Simulation summary

| compound | space group | system | theory | remark | result | observed |
|---|---|---|---|---|---|---|
| Al1 Ga1 S1 Se1 Te1 | P1 | - | r2SCAN | - | total (electronic + ionic) dielectric constant 9.4 | - |
| CdSnSeTe | R-3m | - | PBEsol | - | frequency of the lowest Γ-point optical mode (negative values denote imaginary frequencies) 41.84 cm-1 | - |
| ordered Cd0.5Zn0.5Se | R3m | +2% biaxial strain in the (0001) plane | SevenNet-l3i5 (machine-learned potential) | - | atomic volume 27.4 Å³/atom | - |
| ordered In0.2Ga0.8P0.6As0.4 | I-4m2 | - | PBEsol | - | frequency of the lowest Γ-point optical mode (negative values denote imaginary frequencies) 47.62 cm-1 | - |
| ordered Na0.5Li0.5BeAs | P-3m1 | - | AM05 | - | c33 40.84 GPa; c44 20.12 GPa; ν_VRH 0.192; polycrystalline longitudinal elastic wave velocity vl 5.363 km/s; polycrystalline transverse sound velocity 3.310 km/s; Debye temperature (elastic) 424.3 K | - |
| BaF2 | P-62m | - | r2SCAN | - | atomic volume 17.8 Å³/atom | BaF2 (Fm-3m): volume 19.86 Å³/atom (diffraction) |
| ordered Hg0.25Zn0.75Te0.75S0.25 | Cm | - | HSE06 | - | atomic volume 28.1 Å³/atom | - |
| half-Heusler LuNiSb | F-43m | at 4 GPa | PBEsol | - | theoretical lowest direct band-gap energy E_dir 1.294 eV | - |
| Bi1 Sb1 Sc2 | P63/mmc | +0.5% biaxial strain in the (0001) plane | BEEF-vdW | - | atomic volume 27.2 Å³/atom | - |
| CrB-type YSi | - | - | r2SCAN | - | cell length a 4.287 Å; lattice parameter b 10.56 Å; c 3.838 Å; mass density 4.471 g/cc; nearest-neighbor distance averaged over all atoms 2.727 Å; minimum distance from Si to its nearest neighbors 2.497 Å | a = 4.251, b = 10.526, c = 3.826 Å (on the paper's own axes), density 4.53 g/cm³ (X-ray) |
| C1 Ga2 N1 Zr4 | P-3m1 | - | PBEsol | doubtful: the average over energy may be far from the value at the Fermi level itself, and can even change the other way | electronic density of states near the Fermi level (within about 0.2 eV) 0.341 states/eV per atom | - |
| Ba3LaO4 | C2/m | - | MACE-MPA-0 (machine-learned potential) | - | enthalpy of formation -2.73 eV per atom | - |
| Pt2 Rh1 Zn1 | P4/mmm | - | HSE12s | without LO-TO splitting | highest optical phonon frequency at Γ 224 cm-1 | - |
| hexagonal GaTe | - | +1.2% uniaxial strain along [1-100] | HSE06+D3 | - | atomic volume 31.2 Å³/atom | unstrained GaTe (C2/m): volume 29.94 Å³/atom (diffraction) |
| ordered RbNa0.5Li0.5Te | P-4m2 | - | r²SCAN-L | - | enthalpy of formation -1.18 eV per atom | - |
| CrZrCN | R3m | - | HSE06 | not the ground state | theoretical Eg 0.00 eV | - |
| Nb1 Ta1 Ti1 | Imma | - | MACE-MPA-0 (machine-learned potential) | - | bulk elastic modulus 150 GPa | - |
| Ag1 Au1 Mg1 Y1 | F-43m | - | PBEsol | - | bulk elastic modulus 85 GPa | - |
| ordered Cs0.5Rb0.5LiS | P4mm | - | PBE0 | - | theoretical Eg 4.40 eV | - |
| B4 MgSe | - | +2.4% biaxial strain in the (10-10) plane, other dimensions held | evGW0@PBEsol | - | theoretical lowest direct band-gap energy E_dir 4.041 eV | unstrained MgSe (zinc blende, F-43m): band gap 4.05 eV (300 K) |
| C1 Nb1 Sn1 Ti1 | P63mc | on the lattice of TiNbGaC | r2SCAN | - | nearest-neighbor distance averaged over all atoms 2.289 Å; ⟨d⟩ from the Sn site to its 12 NNs 2.968 Å | - |
| Br1 Ca2 Li1 O2 | R-3m | - | r²SCAN+D4 | - | directionally averaged hole effective mass (harmonic mean) 1.053 m₀ | - |
| Be1 K2 P2 Rb2 | R-3m | - | PET-OMAD-S (machine-learned potential) | - | enthalpy of formation -0.35 eV per atom | - |
| In1 O1 Sc1 Se2 | P4/nmm | - | SevenNet-l3i5 (machine-learned potential) | - | G_Hill 22.33 GPa; VRH-averaged elastic modulus E 57.43 GPa; ν_VRH 0.286; polycrystalline longitudinal elastic wave velocity vl 3.770 km/s; polycrystalline transverse sound velocity 2.063 km/s; Debye temperature (elastic) 247.8 K | - |
| Ga4 N1 P2 Sb1 | P-4m2 | - | PBEsol | - | bulk elastic modulus 86 GPa | - |
| ZnAl2O4 spinel | - | -2.25% uniaxial strain along [110] | r2SCAN | - | frequency of the lowest Γ-point optical mode (negative values denote imaginary frequencies) 191.5 cm-1 | - |
| Co3 Ru1 Y2 | R-3m | on the lattice of Sc2RuCo3 | PBEsol | - | frequency of the lowest Γ-point optical mode (negative values denote imaginary frequencies) 116.2 cm-1 | - |
| HfTiGe2O8 | I-4 | - | r²SCAN+D3(BJ)-ATM | - | highest zone-center phonon frequency of the computed cell 812.9 cm-1; mixing enthalpy with respect to I41/a HfGeO4 and I41/a TiGeO4 14.99 meV/atom | - |
| MgZnO2 | P4/nmm | -1% biaxial strain in the (001) plane | WC | - | theoretical lowest direct band-gap energy E_dir 3.079 eV | MgZnO2 (alloy, P63mc): band gap 4.5 eV (film) |
| Ba1 Pt1 Sb1 | P-6m2 | - | r2SCAN | - | atomic volume 29.8 Å³/atom | - |
| CaInAlTe4 | P4/nbm | - | PBEsol | - | bulk elastic modulus 28 GPa | - |
| As1 Sn1 | P63/mmc | - | LAK | - | atomic volume 30.1 Å³/atom | - |